DFT results

- NaLiMoO4 (space group I-4): GW (G0W0@HSE06) theoretical band gap 7.97 eV
- C15 YCo$_{2}$: HSE theoretical band gap 0.00 eV [observed: band gap = 0 eV (a metal, no gap)]